With PBEsol, we obtain for rutile-type CrO₂ (remark: not the ground state) a N(E) within ~0.2 eV of EF of 0.719 states/eV per atom and a largest on-site spin moment of 1.452 μ_B.
With r2SCAN, we obtain for Zr2BiN (space group P63/mmc) a N(E) within ~0.2 eV of EF of 0.436 states/eV per atom.
With r2SCAN, we obtain for InGeSb (space group No. 186) a N(E) within ~0.2 eV of EF of 0.393 states/eV per atom.
Calculations on La₄Rh₂Cu₃Au (space group No. 8) ((001) in-plane biaxial strain of -1%) with vdW-DF-C09 yield a N(E) within ~0.2 eV of EF of 0.630 states/eV per atom.
Calculations on MnPd₂Ga (space group No. 225) with LDA yield a N(E) within ~0.2 eV of EF of 0.517 states/eV per atom, an average Fermi velocity of 5.602 10⁵ m/s, a spin polarization near EF of -23.77 % and a largest on-site spin moment of 3.529 μ_B.
With rev-vdW-DF2, we obtain for Ti₃Ga₃Al₂ (space group No. 47) a N(E) within ~0.2 eV of EF of 0.551 states/eV per atom.
Calculations on Ta₄RhIn (space group No. 97) with SOGGA11 yield a N(E) within ~0.2 eV of EF of 1.016 states/eV per atom.
Calculations on RuI3 (space group P63/mcm) with vdW-DF3-opt2 yield a N(E) within ~0.2 eV of EF of 0.981 states/eV per atom.
With r2SCAN-L, we obtain for Y₂CuGe₆ (space group No. 38) a N(E) within ~0.2 eV of EF of 0.229 states/eV per atom.
Calculations on CaO₂ (space group No. 225) with PBEsol (remark: doubtful: a missing or small moment may come from starting with too little spin, or none) yield a N(E) within ~0.2 eV of EF of 1.969 states/eV per atom, an average Fermi velocity of 2.151 10⁵ m/s and a relative energy vs. the I4/mmm polymorph of 672.8 meV per atom.
With TPSS, we obtain for TaNb₃AsP₃ (space group No. 8) a N(E) within ~0.2 eV of EF of 0.136 states/eV per atom.
In the lab, CrAs (phase not stated) shows an ordered moment of 1.7 μB (for Cr, helimagnetic, ambient pressure, neutron diffraction). Calculations on CrAs (space group No. 109) (same cell size and shape as VAs) with PBEsol yield a N(E) within ~0.2 eV of EF of 0.932 states/eV per atom, an average Fermi velocity of 1.421 10⁵ m/s, a spin polarization near EF of 55.10 % and a largest on-site spin moment of 1.011 μ_B.
Calculations on TiTaMn₄ (space group No. 216) with LDA yield a N(E) within ~0.2 eV of EF of 1.583 states/eV per atom, a spin polarization near EF of 0.72 % and a largest on-site spin moment of 0.505 μ_B.
Calculations on CaPdAuGa2 (space group I-4m2) (at 2.5 GPa) with PBEsol yield a N(E) within ~0.2 eV of EF of 0.479 states/eV per atom.
With MS-B86bl, we obtain for Sc₃As₂Se (space group No. 164) a N(E) within ~0.2 eV of EF of 0.277 states/eV per atom.
Experimentally, CoFe0.5Al0.5 (Pm-3m) has an ordered moment of 2.68 μB (film, 10 nm, for Fe, 300 K, XMCD sum rules). Calculations on FeCo₂Al (space group No. 123) with rMS-RPBEl yield a N(E) within ~0.2 eV of EF of 0.252 states/eV per atom, an average Fermi velocity of 5.351 10⁵ m/s, a spin polarization near EF of 58.08 % and a largest on-site spin moment of 2.797 μ_B.